First-principles data

crystal & space group & system & theory & remark & result & measured \\
\hline
CdZn2O3 & Cc & (010) surface, 10.1 Å film & HSE06 & - & γ$_{surf}$ 0.91 J/m^2 & - \\
L12 MnNi3 & Pm-3m & - & PBEsol & - & mean atomic volume 10.8 Å3/atom & volume 11.60 Å³/atom (diffraction) \\
Ca$_{2}$PdAu$_{3}$Ga$_{4}$ & C222, orthorhombic & point defect Ag$_\text{Au}$ (4-fold site), substitution level 1/9 & r2SCAN & - & unit-cell edge length a 6.027 Å; b 6.080 Å; cell length c 10.82 Å; average distance from the dopant site to its 4 nearest neighbors 2.568 Å; ΔV$_{atom}$/V$_{atom}$ 0.021 % & - \\
ZnAl3 & - & (110) film, about 8 Å thick ({100} on the underlying cubic axes), with Ga for the outermost Al & r2SCAN & - & average DOS within approximately ±0.2 eV of the Fermi level 0.432 states/eV per atom & - \\
HfZrCSi & P4/mmm & (110) surface, 12.5 Å film & PBEsol & - & average DOS within approximately ±0.2 eV of the Fermi level 0.231 states/eV per atom & - \\
Zr$_{4}$NbC$_{5}$ & I4/mmm, tetragonal & point defect W$_\text{Zr}$ (site 2 of 2), with 25% tungsten & HSE06 & - & average DOS within approximately ±0.4 eV of the Fermi level 0.257 states/eV per atom & - \\
YScCTe & P6$_{3}$mc, hexagonal & (11-20) facet, t$_{film}$ = 3.7 Å & GAM & - & E$_{vac}$ − E$_{CBM}$ 2.70 eV & - \\
Tl$_{2}$ZrBr$_{6}$ & C2/m, monoclinic & (110) facet, t$_{film}$ = 11.9 Å & HSE12 & doubtful: the cells may differ in a second way, such as a distortion that only some of them made, so their differences needn't come from the stated change & ionization potential 7.69 eV & - \\
PdTl$_{2}$Cl$_{6}$ & Fm-3m, cubic & (111) facet, t$_{film}$ = 11.2 Å & HSE03 & - & calculated direct band gap 2.263 eV & - \\
MgLa2YO & P4/mmm & neutral Mg vacancy, 40-atom cell & PBEsol & - & average DOS within approximately ±0.4 eV of the Fermi level 0.867 states/eV per atom & - \\
KMgSbCl$_{6}$ & P312, trigonal & - & HISS & - & calculated electronic band gap 4.63 eV & - \\
GaBNP & - & neutral Ga vacancy in a sheet, 32-atom cell & HSE06 & - & calculated widest DOS gap near the Fermi level E$_{F}$ 0.463 eV; calculated HOMO-LUMO gap 0.291 eV; maximum local spin moment 0.374 μ_B & - \\
CaPtPb$_{2}$O$_{6}$ & Cmmm, orthorhombic & point defect V$_\text{Pb}^{×}$, 30 atoms per supercell & r2SCAN & - & mean outward relaxation of the nearest neighbours around the defect 0.273 Å; maximum change in position of a host atom 0.383 Å & - \\
SrMgAgAl$_{2}$ & Imm2, orthorhombic & (010) facet, t$_{film}$ = 9.0 Å & BEEF-vdW & doubtful & average DOS within approximately ±0.2 eV of the Fermi level 0.644 states/eV per atom & - \\
Ca5S4Se & C2/m & (100) surface, 11.6 Å film & MS1 & doubtful: it includes the strain energy of another functional's geometry & γ$_{surf}$ 1.35 J/m^2 & - \\
PdNi$_{2}$InSb & P3m1, trigonal & (11-20) facet, t$_{film}$ = 4.2 Å & PBEsol & - & vacuum work function 4.49 eV & - \\